Computed values

* CrSi2 in Fddd, (001) surface, 10.5 Å film: PBEsol largest single-site spin moment (m_max) 1.411 μ_B
* MnNiSe₂O₈ in P3̄m1: r2SCAN (remark: not the ground state) largest single-site spin moment (m_max) 4.526 μ_B
* CrSeI in P21/m: rVV10 largest single-site spin moment (m_max) 2.970 μ_B
* Cr2Cu2SbS6 in C2/m: M05-2X largest single-site spin moment (m_max) 3.140 μ_B
* Mg₂CuAs₂O₈ in P1̄, (0 0 1)-oriented surface, 12.4 Å film: r2SCAN largest single-site spin moment (m_max) 0.694 μ_B
* Cs₂LiFeCl₆ in Fm3̄m, (1 1 0)-oriented surface, 7.1 Å film: HSE06 (remark: not the ground state) largest single-site spin moment (m_max) 4.135 μ_B
* Rb₂CdNiF₆ in Fm3̄m: r2SCAN (remark: not the ground state) largest single-site spin moment (m_max) 1.755 μ_B
* Mn₃WO₆ in R3̄: PBEsol (remark: not the ground state) largest single-site spin moment (m_max) 4.363 μ_B; vs experimental value: Mn3WO6 (Ni3TeO6-type, R3): ordered moment = 4.2 μB (for Mn, 5 K, neutron powder diffraction)
* UNI in P4/nmm: r2SCAN largest single-site spin moment (m_max) 1.964 μ_B
* ordered GaP₀.₇₅Sb₀.₂₅ in I4̄2m, neutral Sb vacancy defect, 32-atom cell: PBEsol largest single-site spin moment (m_max) 0.058 μ_B
* CsRbMgCrH₆ in P3m1: PBEsol (remark: doubtful: two programs disagree under PBEsol) largest single-site spin moment (m_max) 1.498 μ_B
* In2MnZr2S6 in C2/m, (010) surface, 10.9 Å film: PBEsol (remark: not the ground state) largest single-site spin moment (m_max) 3.956 μ_B